DFT results

We ran DFT (r2SCAN) on Al₀.₆₇Sc₀.₃₃N:Ga (16.7 cat%), layered hexagonal structure with the layers fixed flat (on a wurtzite-phase (0001) template at +1% epitaxial strain, single quasirandom Al₂₄Sc₁₆Ga₈N₄₈ supercell) (remark: not checked against measurements) and found that its lattice constant a is 3.305 Å and its lattice constant c is 4.540 Å.
We ran r2SCAN+rVV10 on polar orthorhombic (Pca21) ZrO₂ with Y on 6.25% of the cation sites and compensating vacancies on 1.56% of the O sites ((111) film, 0% epitaxial strain, one Zr₃₀Y₂O₆₃ SQS supercell) (remark: not checked against measurements) and found that its lattice constant a is 5.276 Å, its lattice constant b is 5.078 Å and its lattice constant c is 5.117 Å.
When Pb2 Y1 [Cmcm, no. 63] (axis convention c < a < b) is calculated with DFT (r2SCAN), the lattice constant a is 4.528 Å, the lattice constant b is 16.852 Å and the lattice constant c is 4.487 Å. In experiments on Pb2 Y1 (Cmcm), a = 4.55, b = 16.46, c = 4.45 Å (diffraction, on the paper's own axes).
When layered hexagonal GaN alloyed with Mg and Zr (8.33% and 8.33% of the cation sublattice, respectively), flat layers imposed (zero pressure, one Ga₄₀Mg₄Zr₄N₄₈ SQS) is calculated with DFT (r2SCAN) (remark: not checked against measurements), the lattice constant a is 3.364 Å and the lattice constant c is 4.700 Å.
We ran hybrid DFT (HSE06) on wurtzite Al0.75Sc0.25N with Mg on 4.17% of the cation sites and O on 4.17% of the anion sites (stress-free, one quasi-random Al34Sc12Mg2N46O2 cell) (remark: not checked against measurements) and found that its lattice constant a is 3.228 Å and its lattice constant c is 5.003 Å.
When polar orthorhombic (Pca21) HfO2 with Al on 6.25% of the cation sites and Nb on 6.25% of the cation sites ((001) film at -2% biaxial strain, one quasi-random Hf28Al2Nb2O64 cell) is calculated with DFT (r2SCAN) (remark: not checked against measurements), the lattice constant a is 5.152 Å, the lattice constant b is 4.891 Å and the lattice constant c is 5.100 Å.
We ran r2SCAN+rVV10 on Ruddlesden-Popper Sr3Ti2O7 ((001) film at +0.5% biaxial strain, space group I4/mmm, the ideal Ruddlesden-Popper cell's axes a ≤ b) (remark: not checked against measurements) and found that its lattice constant a is 3.910 Å, its lattice constant b is 3.910 Å, its lattice constant c is 20.227 Å, its volume per formula unit is 154.62 Å³ and its mean bond angle at the anions that join octahedra is 178.6 degrees.
When lithium- and titanium-codoped wurtzite GaN, with 12.5% and 25% of cation sites occupied, respectively (zero pressure, one Ga₃₀Ti₁₂Li₆N₄₈ SQS) is calculated with DFT (PBEsol) (remark: not checked against measurements), the lattice constant a is 3.233 Å and the lattice constant c is 5.094 Å.
When fluorite-type ScH2 [Fm-3m] is calculated with DFT (r2SCAN), the lattice constant a is 4.763 Å. Measurements on it find a = 4.783 Å (298 K, X-ray powder diffraction).
We ran DFT (PBEsol) on Pca2_1 HfO₂:(Al,Si) with 6.25% Al and 3.12% Si on the cation sublattice and 1.56% charge-compensating V_O on the O sublattice (zero pressure, one Hf₂₉Al₂SiO₆₃ SQS) (remark: not checked against measurements) and found that its lattice constant a is 5.225 Å, its lattice constant b is 4.974 Å and its lattice constant c is 5.020 Å.
When Pca2_1 HfO₂:Sn with 6.25% Sn on the cation sublattice and 3.12% uncompensated O vacancies on the O sublattice (zero pressure, one Hf₃₀Sn₂O₆₂ SQS) is calculated with DFT-LDA (remark: not checked against measurements), the lattice constant a is 5.200 Å, the lattice constant b is 4.962 Å and the lattice constant c is 5.017 Å.
We ran DFT (PBEsol) on (Ta, N) co-doped anatase TiO₂ (1 Ta_Ti + 1 N_O in 16 f.u.) (stress-free Pm cell, most stable ordering found, in the frame of the ideal anatase cell with a ≤ b) (remark: not checked against measurements) and found that its lattice constant a is 3.771 Å, its lattice constant b is 3.793 Å, its lattice constant c is 9.590 Å and its volume per formula unit is 34.29 Å³.